MgO<sub>2</sub> (magnesium peroxide) (space group #58) by hybrid DFT (HSE06) => computed lowest direct bandgap 5.80 eV [observed: MgO2 (Pa-3): optical gap 4.41 eV (nanostructure, UV-Vis absorption)]
Bi1 K1 O6 Pb1 Te1(100) (space group #4), slab: large by the study of adsorption in HSE06+D4 (starting from r2SCAN's structures) (remark: at this coverage) => H adsorption energy (HSE06+D4) -0.29 eV
BiCu3Al4O12 (space group Im-3) by DFT (r2SCAN) => density 6.33 g/cm^3, energy relative to competing phases 23 meV per atom, cohesive energy per atom 5.16 eV/atom
Ba1 Hg1 Te2 (space group #140) by r2SCAN+rVV10 => B<sub>0</sub> 38 GPa